Computed values

formula & symmetry & case & lab value & theory & remark & result \\
\hline
TiMo4 & R-3m & - & - & DFT (PBEsol) & - & a 2.972 angstrom; c-axis length 30.91 angstrom; density 9.097 g cm⁻³; mean distance to the closest neighbouring atom 2.655 angstrom; minimum distance from Mo to its nearest neighbors 2.640 angstrom; maximum distance from Mo to its first-shell neighbors 2.972 angstrom \\
ordered TiSi0.625Ge0.375 & Cm & - & - & revTPSS & - & volume 15 Å3/atom \\
HfNbC2 & Fmmm & - & - & DFT (r2SCAN) & doubtful: it includes the strain energy of another functional's geometry & ΔHf -0.9 eV/atom \\
TiSiO4 & Pmn21 & - & - & DFT (PBE) & - & volume 9 Å3/atom \\
α-copper indium diselenide & - & at 1 GPa & CuInSe2 (chalcopyrite, I-42d) at ambient pressure: band gap = 1.0 eV (direct) & hybrid DFT (HSE06) & - & calculated minimum direct band gap 0.658 eV \\
Sr2HfRuO6 & P4/mcc & (001) in-plane biaxial strain of +1.2% & - & DFT (PBE) & - & lattice strain Δd/d0 of the (001) planes -0.625 % \\
Ti4V3N7 & C2/m & - & - & DFT (LDA) & - & volume 9 Å3/atom \\
nickel orthotellurate (Ni3TeO6) & R3 & - & - & DFT (PBEsol) & doubtful: the gap is so narrow that the bands may be inverted & hole effective mass mh* harmonically averaged over directions 2.578 m₀ \\
HfNbSe4 & C2/m & - & - & DFT (PBE) & - & density of states N(E) averaged over approximately EF ± 0.2 eV 0.405 states/eV per atom \\
NiCu2Zn & P4/mmm & - & volume = 12.01 Å³/atom (diffraction) & DFT (r2SCAN) & - & volume 12 Å3/atom \\
ordered Zr0.25Ti0.75Si2 & Amm2 & -0.75% axial strain in the [100] direction & - & DFT (r2SCAN) & - & E(ε) − E(0) 0.734 meV per atom; σ (uniaxial, tension positive) -2.095 GPa \\
MgFeAu & Amm2 & at 5 GPa & - & DFT (PBE) & - & volume 15 Å3/atom \\
Nb2CN & P4/mmm & +3% uniaxial strain along [100] & - & DFT (PBE) & - & density of states N(E) averaged over approximately EF ± 0.2 eV 0.463 states/eV per atom; average vF 7.539 10⁵ m/s; E(ε) − E(0) 12.39 meV per atom; σ (uniaxial, tension positive) 11.47 GPa \\
ordered Cd0.2Zn0.8S & I-4m2 & - & Cd0.2Zn0.8S (alloy, F-43m): band gap = 3.25 eV (film, 190 nm, optical absorption) & PBE+D4 & - & calculated bandgap energy 1.7 eV \\
yttrium chloride (YCl3) & R-3 & at 1 GPa & YCl3 (monoclinic, C2/m) at ambient pressure: density = 2.61 g/cm³ (298 K, X-ray density) & r2SCAN+D3(BJ) & - & a 6.723 angstrom; c-axis length 17.18 angstrom; density 2.892 g cm⁻³; mean distance to the closest neighbouring atom 2.626 angstrom; mean distance between the yttrium site and the 3 closest atoms 2.626 angstrom \\
NaVSi2O6 pyroxene & - & - & - & PBE+U & - & highest spin magnetic moment among all atomic sites 1.890 Bohr magnetons \\